DFT results

EAM (force field) run on bcc sodium finished: volume per atom = 39 Å3/atom [experiment: volume = 39.49 Å³/atom (293 K, diffraction)]
PET-OMat-S (machine-learned potential) run on IrPtGe2Si2 (space group C2/m) finished: volume per atom = 17 Å3/atom
PET-OMAD-S (machine-learned potential) run on NaLiInGaS4 (space group C2) finished: volume per atom = 23 Å3/atom
PBEsol run on titania (space group C2/c) finished: volume per atom = 19 Å3/atom [experiment: TiO2 (P42/mnm): volume = 10.39 Å³/atom (300 K, diffraction)]
PBEsol run on KBa2BiO5 (space group Immm) finished: volume per atom = 19 Å3/atom
PET-MAD-S 1.6 (machine-learned potential) run on ordered Mg0.5Hg0.5Te (space group Pmn2_1) finished: volume per atom = 35 Å3/atom
PBEsol run on strontium selenite (space group P2_1/m) finished: volume per atom = 15 Å3/atom [experiment: volume = 15.29 Å³/atom (295 K, diffraction)]
HISS run on Cd3Zn2Te3Se2 (space group Cm) finished: volume per atom = 29 Å3/atom
PBEsol run on InAl4AsSb2P2 (space group Imm2) finished: volume per atom = 25 Å3/atom
PBEsol run on TaW3Co6 (space group P1) finished: volume per atom = 12 Å3/atom
PBEsol run on Sr3Pd3GaSn2 (space group Amm2) finished: volume per atom = 23 Å3/atom
PBEsol run on ordered In0.8Ga0.2N (space group Imm2) finished: volume per atom = 15 Å3/atom
PBEsol run on WMn2Ga (space group Fm-3m) finished: volume per atom = 12 Å3/atom
BEEF-vdW run on ordered In0.75Ga0.25P (space group Pm-3m) finished: volume per atom = 21 Å3/atom
PBEsol run on Sr4Cu2O4BrClI2 (space group Amm2) finished: volume per atom = 21 Å3/atom
PET-MAD-S 1.6 (machine-learned potential) run on Y4Rh2Au (space group R-3m) finished: volume per atom = 23 Å3/atom
MACE-MPA-0 (machine-learned potential) run on MgMn2Rh3 (space group P4/mmm) finished: volume per atom = 14 Å3/atom
PBEsol run on VCrFe4Pt18 (space group I4/mmm) (remark: not the ground state) finished: volume per atom = 14 Å3/atom
r2SCAN run on Ga2TaNbO8 (space group P2) finished: volume per atom = 11 Å3/atom
r2SCAN run on Zr4NS (space group I4_1md) finished: volume per atom = 19 Å3/atom
PBEsol run on CdZn2Te3 (space group Cmc21) finished: volume per atom = 30 Å3/atom
PET-OMAD-S (machine-learned potential) run on Sn3P2Se6 (space group P-3) finished: volume per atom = 26 Å3/atom
r2SCAN run on Sn4Sb2Te5Se3 (space group P1) finished: volume per atom = 32 Å3/atom
r2SCAN run on TaNb2W2Mo (space group Cmmm) finished: volume per atom = 17 Å3/atom
r²SCAN+D3(BJ)-ATM run on MgPtIn (space group F-43m) finished: volume per atom = 21 Å3/atom
SevenNet-0 (machine-learned potential) run on CsCa2O6I (space group R3) finished: volume per atom = 17 Å3/atom
SG4 run on Mo3As (space group Pm-3n) finished: volume per atom = 15 Å3/atom
EAM (force field) run on Pd2Au2Ag3 (space group C2/m) finished: volume per atom = 16 Å3/atom
PBEsol run on Ag2In2Te3S (space group C2) finished: volume per atom = 30 Å3/atom
PBEsol run on Ti6C3SO (space group C2) finished: volume per atom = 12 Å3/atom
r2SCAN run on In3P2Sb (space group Cmc2_1) finished: volume per atom = 29 Å3/atom
vdW-DF-C09 run on CoPd3Se6 (space group R-3) finished: volume per atom = 19 Å3/atom